DFT results

In the lab, Ca3AsN (Pnma) shows a volume of 21.45 Å³/atom (diffraction). Calculations on Ca3AsN in Pm-3m, no. 221 with r²SCAN yield a volume of 21.3 Å³ per atom.